- BiNbTe5 [Pm]: r2SCAN meta-GGA (remark: doubtful: it includes the strain energy of another functional's geometry) formation enthalpy 0.02 eV per atom
- CoNi6Al [P4/mmm]: MACE-MPA-0 (machine-learned potential) formation enthalpy -0.20 eV per atom
- 2H-TaS2: SevenNet-l3i5 (machine-learned potential) (remark: doubtful: it includes the strain energy of another functional's geometry) formation enthalpy -1.03 eV per atom [measured: formation enthalpy -354 kJ/mol (powder, Kubaschewski's thermochemical tables)]
- HfTiVN3 [I4mm]: optB88-vdW (remark: doubtful: it includes the strain energy of another functional's geometry) formation enthalpy -1.77 eV per atom
- AgCu2Sn [Pm]: r2SCAN meta-GGA formation enthalpy 0.08 eV per atom
- Ag2InGaS4 [Ama2]: PW91 formation enthalpy -0.43 eV per atom
- ordered MoS0.5Se1.5 [P3m1]: r2SCAN meta-GGA (remark: doubtful: it includes the strain energy of another functional's geometry) formation enthalpy -0.79 eV per atom
- Ga5SbAs6 [P3m1]: PW91 (remark: doubtful: it includes the strain energy of another functional's geometry) formation enthalpy -0.20 eV per atom
- In3BN4 [P3m1]: r2SCAN meta-GGA formation enthalpy 0.10 eV per atom
- Li2MgSb [P63/mmc]: PW91 formation enthalpy -0.35 eV per atom
- K2TiCl4Br2 [Imm2]: PET-OMAD-S (machine-learned potential) formation enthalpy -1.76 eV per atom
- VGe2As [R3m]: DFT (PBEsol) (remark: doubtful: it includes the strain energy of another functional's geometry) formation enthalpy 0.10 eV per atom
- IrNi3Si2 [P-3m1]: DFT (PBE) formation enthalpy -0.51 eV per atom
- TiReS4, 2D form: DFT-LDA (remark: doubtful: it includes the strain energy of another functional's geometry) formation enthalpy -1.03 eV per atom
- GaAlAsSb [R3m]: PET-MAD-S 1.6+D3(BJ) (machine-learned potential) formation enthalpy -0.36 eV per atom
- SiO2 [I4/mmm]: MACE-MPA-0 (machine-learned potential) formation enthalpy -2.97 eV per atom [measured: SiO2 (alpha, P3121): formation enthalpy -910.94 kJ/mol (298 K)]
- GaAlB2N4 [P-6m2]: MACE-MPA-0 (machine-learned potential) (remark: doubtful: it includes the strain energy of another functional's geometry) formation enthalpy -0.18 eV per atom
- Cs4PtPd [R-3m]: DFT (PBEsol) formation enthalpy 0.08 eV per atom
- VSnPtSe6 [P3m1]: DFT-LDA (remark: doubtful: it includes the strain energy of another functional's geometry) formation enthalpy -0.40 eV per atom
- Cd2Ge [Fm-3m]: DFT (PBEsol) formation enthalpy 0.10 eV per atom
- HfTa3Si2Ge2 [Pm]: r2SCAN meta-GGA formation enthalpy -0.33 eV per atom
- ordered NiGe0.5Si0.5 [Pmc21]: r2SCAN meta-GGA formation enthalpy -0.35 eV per atom
- PrFe2GaP [I4mm]: DFT-LDA (remark: doubtful) formation enthalpy -0.77 eV per atom
- ordered W0.5Mo0.5N [P63/mmc]: PET-OMat-S (machine-learned potential) formation enthalpy -0.34 eV per atom
- ZrGe3O8 [C222]: SevenNet-l3i5+D3(BJ) (machine-learned potential) formation enthalpy -1.99 eV per atom
- K4HI3 [P4/mmm]: SevenNet-0 (machine-learned potential) formation enthalpy -1.20 eV per atom
- In3P2Sb [I-4m2]: PBE+D4 formation enthalpy -0.12 eV per atom
- Sn3Ge2Si [Cm]: vdW-DF-cx (remark: doubtful: it includes the strain energy of another functional's geometry) formation enthalpy 0.08 eV per atom
- TiPt3SSe7 [Pm]: DFT (PBE) (remark: doubtful: it includes the strain energy of another functional's geometry) formation enthalpy -0.51 eV per atom
- Sr3Ru2O7 [I4/mmm]: LAK (remark: doubtful: it includes the strain energy of another functional's geometry) formation enthalpy -2.31 eV per atom
- CdSiN2 [P-6m2]: DFT-LDA formation enthalpy 0.54 eV per atom
- SrSnSe2Te, sheet: rev-vdW-DF2 formation enthalpy -0.60 eV per atom